DFT results

CdTiO3 [Pnma], ion: Cd, by: vacancy, directions: 1 by a search for hops corrected in HSE06 (with a learned potential, which alone relaxed some or all structures) → Cd vacancy migration barrier along the lowest-energy path (HSE06) 2.19 eV
LaPdAsO [R-3m] by r2SCAN → E_f -2.01 eV atom⁻¹
CuNiZrTe2 [P3m1] by r²SCAN+rVV10 → mass density 7.30 g/cm3, E_compound − E_competing phases 171 meV atom⁻¹, cohesive energy per atom 4.48 eV atom⁻¹, DOS at the Fermi level 0.55 per eV per atom
Al2TaN4H2 [R-3m] by r2SCAN → magnetic moment per atom 0.00 μB per atom
AcInO3 [Pnma] by r2SCAN → volume 14.7 Å3/atom
Pr5Pt2Bi [I4/mcm] by r2SCAN (remark: 4f levels left out) → computed Eg 0.00 eV
HgWO4 [C2/c] by r²SCAN+rVV10 → volume 13.3 Å3/atom; vs expt.: volume = 13.47 Å³/atom (295 K, diffraction)
K3Zn3As2P [Cmcm] by r2SCAN → magnetic moment per atom 0.00 μB per atom